First-principles data

crystal & space group & case & theory & remark & result & lab value \\
\hline
monoclinic Rb₂LaBiS₄ & P2/m & point defect Ca_La, 1-in-4 replacement & DFT-HSE06 & - & theoretical largest energy gap near the Fermi level 2.492 eV; theoretical energy of the lowest unoccupied state relative to the highest occupied state 0.000 eV & - \\
chalcopyrite CuAlSe₂ & I-42d & point defect Ta_Cu, 1-in-8 replacement & DFT-r2SCAN & - & theoretical largest energy gap near the Fermi level 0.536 eV; theoretical energy of the lowest unoccupied state relative to the highest occupied state 0.000 eV & undoped CuAlSe2 (chalcopyrite, I-42d): band gap 2.67 eV \\
chalcopyrite AgGaTe₂ & - & point defect Li_Ag, 1-in-8 replacement & DFT-HSE06 & - & theoretical largest energy gap near the Fermi level 1.338 eV; theoretical energy of the lowest unoccupied state relative to the highest occupied state 1.338 eV & undoped AgGaTe2 (chalcopyrite, I-42d): band gap 1.35 eV \\
2H delafossite CuAlO₂ & - & point defect Ru_Al, dopant: Ru, 5.56% & PBE0-1/3 & doubtful & theoretical largest energy gap near the Fermi level 4.027 eV & - \\
orthorhombic ScTaCo₂Bi₂ & Pmn2₁ & - & DFT-HSE06 & - & theoretical largest energy gap near the Fermi level 1.064 eV; theoretical energy of the lowest unoccupied state relative to the highest occupied state 1.064 eV & - \\
HfZrGe2O8 & Pm & - & GW (G0W0 from PBEsol) & - & theoretical largest energy gap near the Fermi level 3.943 eV; theoretical energy of the lowest unoccupied state relative to the highest occupied state 3.943 eV & - \\
tetragonal GaAl₃P₂As₂ & P-4m2 & point defect Sn_Al (next to 4 As), 1-in-12 replacement & DFT-HSE06 & - & theoretical largest energy gap near the Fermi level 1.785 eV; theoretical energy of the lowest unoccupied state relative to the highest occupied state 0.000 eV & - \\
Sr2AlNbO6 & Fm-3m & Zr substituting for Sr, 1 in 8 & DFT-HSE06 & - & theoretical largest energy gap near the Fermi level 2.945 eV; theoretical energy of the lowest unoccupied state relative to the highest occupied state 1.579 eV & - \\
monoclinic HNiOCl & Cm & point defect Sb_Ni, 1-in-9 replacement & DFT-HSE06 & - & theoretical largest energy gap near the Fermi level 2.956 eV; theoretical energy of the lowest unoccupied state relative to the highest occupied state 0.663 eV; total spin moment per cell 15 μB; largest local spin magnetic moment μ_spin 1.719 μB & - \\
trigonal Bi₃Sb₃Se₂Te₇ & P3m1 & - & HSE06+D3(BJ) & - & theoretical largest energy gap near the Fermi level 0.507 eV; theoretical energy of the lowest unoccupied state relative to the highest occupied state 0.507 eV & - \\
triclinic H₄CdCN₂OCl₂ & P-1 & point defect P_O, 1-in-4 replacement & HSE06+D3(BJ) & doubtful & theoretical largest energy gap near the Fermi level 2.206 eV & - \\
cubic Ba₂TbSbO₆ & Fm-3m & point defect Gd_Tb, 1-in-4 replacement & DFT-HSE06 & doubtful & theoretical largest energy gap near the Fermi level 4.456 eV & - \\
rhombohedral Ba₂BiTaO₆ & - & point defect Mo_Bi, 1-in-4 replacement & HISS & - & theoretical largest energy gap near the Fermi level 3.712 eV; theoretical energy of the lowest unoccupied state relative to the highest occupied state 3.712 eV; total spin moment per cell 3 μB; largest local spin magnetic moment μ_spin 2.065 μB & Ba2BiTaO6 (R-3): band gap 3.2 eV (film, 40 nm, optical absorption) \\
Mg2PN3 & Cmc21 & Sn substituting for P, 1 in 12 & DFT-r2SCAN & - & theoretical largest energy gap near the Fermi level 3.945 eV; theoretical energy of the lowest unoccupied state relative to the highest occupied state 0.000 eV & undoped Mg2PN3 (Cmc21): optical gap 5.0 eV (at an unstated temperature, by diffuse reflectance spectroscopy) \\
monoclinic ordered CdSe₀.₅Te₀.₅ & Cm & neutral point defect V_Te (site 2 of 2), supercell of 32 atoms & DFT-PBEsol & - & theoretical largest energy gap near the Fermi level 0.738 eV; theoretical energy of the lowest unoccupied state relative to the highest occupied state 0.738 eV & - \\
monoclinic ordered CdS₀.₅Se₀.₅ & Pm & point defect In_Cd (site 1 of 6), 1-in-12 replacement & r²SCAN+D3(BJ)-ATM & - & theoretical largest energy gap near the Fermi level 1.031 eV; theoretical energy of the lowest unoccupied state relative to the highest occupied state 0.000 eV & - \\
scheelite-type SrMoO₄ & - & - & vdW-DF-cx & - & theoretical largest energy gap near the Fermi level 3.831 eV; theoretical energy of the lowest unoccupied state relative to the highest occupied state 3.831 eV & - \\
monoclinic Sc₃In₂AlN₆ & Pm & - & WC & - & theoretical largest energy gap near the Fermi level 0.817 eV; theoretical energy of the lowest unoccupied state relative to the highest occupied state 0.817 eV & - \\
rhombohedral MgHgZn₃Te₅ & R3m & - & DFT-HSE06 & - & theoretical largest energy gap near the Fermi level 1.326 eV; theoretical energy of the lowest unoccupied state relative to the highest occupied state 1.326 eV & - \\
monoclinic K₂TaNbO₆ & Cm & point defect Ti_Nb, 1-in-4 replacement & DFT-r2SCAN & doubtful: the moment doesn't fit the electron count, so bands are partly filled on this k-mesh & theoretical largest energy gap near the Fermi level 2.496 eV; theoretical energy of the lowest unoccupied state relative to the highest occupied state 0.000 eV & undoped KTa0.5Nb0.5O3 (alloy): band gap 3.6 eV \\
tetragonal AgCuCdSiTe₄ & I-4 & point defect Ga_Si, 1-in-5 replacement & DFT-r2SCAN & - & theoretical largest energy gap near the Fermi level 0.629 eV; theoretical energy of the lowest unoccupied state relative to the highest occupied state 0.000 eV & - \\
cubic NaAg₃TiTe₄ & P-43m & - & DFT-HSE06 & - & theoretical largest energy gap near the Fermi level 1.883 eV; theoretical energy of the lowest unoccupied state relative to the highest occupied state 1.883 eV & - \\
monoclinic SrBiO₃ & C2/c & point defect Sn_Bi (site 2 of 2), 1-in-8 replacement & DFT-HSE06 & - & theoretical largest energy gap near the Fermi level 0.652 eV; theoretical energy of the lowest unoccupied state relative to the highest occupied state 0.000 eV & - \\
ZrS₂Br₂ & - & neutral point defect V_Zr in a sheet, supercell of 30 atoms & HISS & - & theoretical largest energy gap near the Fermi level 2.551 eV; theoretical energy of the lowest unoccupied state relative to the highest occupied state 0.230 eV & - \\
cubic Fr₂LiInCl₆ & Fm-3m & neutral point defect V_Li, supercell of 40 atoms & DD-r²SCANH & - & theoretical largest energy gap near the Fermi level 4.855 eV; largest local spin magnetic moment μ_spin 0.072 μB & - \\
coloradoite (HgTe) & - & point defect Sn_Hg, 1-in-16 replacement & ωB97X & - & theoretical largest energy gap near the Fermi level 3.956 eV; theoretical energy of the lowest unoccupied state relative to the highest occupied state 3.956 eV & undoped HgTe (zincblende, F-43m): band gap 0.0 eV (298 K, zero-gap, direct) \\
monoclinic KN₂O₂SF₅ & P2₁/m & - & GW (G0W0 from HSE06) & - & theoretical largest energy gap near the Fermi level 8.175 eV; theoretical energy of the lowest unoccupied state relative to the highest occupied state 8.175 eV & - \\
rhombohedral YZnAsO & R-3m & neutral point defect V_Y, supercell of 32 atoms & DFT-HSE06 & - & theoretical largest energy gap near the Fermi level 1.741 eV; theoretical energy of the lowest unoccupied state relative to the highest occupied state 0.000 eV & undoped YZnAsO (P4/nmm): band gap 1.9 eV (optical) \\
HfSiO4 & I41/amd & - & DFT-HSE06 & - & theoretical largest energy gap near the Fermi level 7.227 eV; theoretical energy of the lowest unoccupied state relative to the highest occupied state 7.227 eV & HfSiO4 (amorphous): band gap 6.0 eV \\
r-BN & R3m & neutral B-on-N antisite, 64-atom cell & DFT-HSE06 & doubtful & theoretical largest energy gap near the Fermi level 2.504 eV & undoped BN (3-layer polytype, R3m): optical gap 5.95 eV (8 K, micro-photoluminescence) \\
tetragonal KLaTi₂O₆ & P4/mmm & point defect N_O (site 2 of 3), dopant: N, 4.17% & DFT-r2SCAN & - & theoretical largest energy gap near the Fermi level 1.357 eV; theoretical energy of the lowest unoccupied state relative to the highest occupied state 0.000 eV & - \\
tetragonal GaAlAsSb & P-4m2 & - & rev-vdW-DF2 & - & theoretical largest energy gap near the Fermi level 0.433 eV; theoretical energy of the lowest unoccupied state relative to the highest occupied state 0.433 eV & - \\